Computed values

RbNaMgCdBi2 (Pmm2) by MACE-MPA-0 (machine-learned potential) => volume 34.8 Å^3/atom
NaLiAgF6 (P-31c) by OFR2 => volume 12.5 Å^3/atom
triclinic C10H12N2O8S2 (P-1, triclinic), pressure: 1 GPa by rVV10 => volume 9.8 Å^3/atom [measured: C10H12N2O8S2 (P-1) at ambient pressure: volume 10.53 Å³/atom (diffraction)]
Nb3Co8Pt (P3m1), at 6 GPa by GGA-PBEsol => volume 11.7 Å^3/atom
orthorhombic ordered Ge0.5Si0.5O2 (Fdd2, orthorhombic), +3% uniaxial deformation along [001] by rigid-ion Morse (force field) => volume 15.5 Å^3/atom
tetragonal PbPd6Bi (P4/mmm, tetragonal) by SevenNet-0 (machine-learned potential) => volume 17.7 Å^3/atom
monoclinic PbGeBr4 (P2/m, monoclinic) by r2SCAN+rVV10+SOC => volume 31.9 Å^3/atom
orthorhombic Nb3Mo13 (Amm2, orthorhombic) by HSE => volume 15.8 Å^3/atom
monoclinic NaSbTe2 (C2/c, monoclinic) by GGA-PBEsol => volume 30.9 Å^3/atom
NaTbO2 (R-3m) by MACE-MPA-0 (machine-learned potential) => volume 14.4 Å^3/atom
monoclinic Cu2CdGeS3Se (Cm, monoclinic) by HSEsol => volume 20.1 Å^3/atom
hexagonal LuI3 (P63/m, hexagonal) by r2SCAN+D3(BJ) => volume 43.0 Å^3/atom
monoclinic Nb3Mo2CrC2N4 (Cm, monoclinic) by r²SCAN => volume 10.3 Å^3/atom
tetragonal CsLiOsO4 (I-4, tetragonal) by BLYP => volume 23.3 Å^3/atom
Au2SnSb2 (R-3m), +3% biaxial strain in the (0001) plane by r²SCAN => volume 24.5 Å^3/atom
rhombohedral AgCu2Al4 (R-3m, rhombohedral), pressure: 2 GPa by PET-OMAD-S (machine-learned potential) => volume 14.4 Å^3/atom